Simulation summary

When tetragonal MgCdZn2O4 (I-42m) is calculated with MACE-MPA-0 (machine-learned potential), the V/N is 13.4 Å^3/atom.

We ran PBEsol on Hg3Zn3Se4Te2 (P3m1) (+3% biaxial strain in the (0001) plane) and found that its V/N is 28.3 Å^3/atom.

When monoclinic CdN3 (P21/c) (P = 8 GPa) is calculated with PET-OMat-S+D3(BJ) (machine-learned potential), the V/N is 12.9 Å^3/atom.

We ran PBEsol on cubic ZrCo3 (Pm-3m) and found that its V/N is 12.5 Å^3/atom.

When triclinic CaAsP2 (P-1) is calculated with PBEsol (remark: doubtful: it relaxed to a cell whose proportions differ from the given one's by over 8%), the V/N is 20.8 Å^3/atom.

When rorisite (CaFCl) (P4/nmm) (biaxial ε∥ = -1.2%, (001) plane) is calculated with PET-OMAD-S (machine-learned potential), the V/N is 16.5 Å^3/atom. In the lab, unstrained CaFCl (P4/nmm) shows a volume of 17.23 Å³/atom (diffraction).

We ran vdW-DF-cx on orthorhombic tungsten mononitride (WN) (Pnma) and found that its V/N is 10.1 Å^3/atom. Measurements on WN (P-6m2) find a volume of 10.23 Å³/atom (diffraction).

When trigonal ZrCr2SiC4 (P3m1) is calculated with MS-PBEl, the V/N is 11.6 Å^3/atom.

We ran HSE06+D3 on monoclinic C10H8N2 (P21/c) (+3% strain applied along the [001] axis) and found that its V/N is 10.6 Å^3/atom. Measurements on unstrained C10H8N2 (P21/c) find a volume of 10.67 Å³/atom (100 K, diffraction).

When Mg5NiIn (P4/mmm) is calculated with rSCAN, the V/N is 20.2 Å^3/atom.

We ran HSE06+D3 on orthorhombic carbon dioxide (CO2) (Cmce) (P = 0.5 GPa) and found that its V/N is 14.4 Å^3/atom. As measured, CO2 (Pa-3) at ambient pressure has a volume of 14.82 Å³/atom (150 K, diffraction).

When rhombohedral Ga4SSeTe4 (R3m) is calculated with r2SCAN+rVV10, the V/N is 25.0 Å^3/atom.

When rhombohedral Nb5CN4 (R-3m) (P = 1.5 GPa) is calculated with r2SCAN, the V/N is 10.8 Å^3/atom.

When rhombohedral Sc4AgGa2In (R-3m) (P = 8 GPa) is calculated with MACE-MPA-0 (machine-learned potential), the V/N is 18.5 Å^3/atom.

We ran rev-vdW-DF2 on trigonal WTi2S2Se4 (P3m1) and found that its V/N is 21.1 Å^3/atom.

When tetragonal sulphur dioxide (SO2) (P42/mnm) is calculated with r2SCAN+D3(BJ), the V/N is 10.2 Å^3/atom. As measured, SO2 (Aea2) has a volume of 18.45 Å³/atom (143 K, diffraction).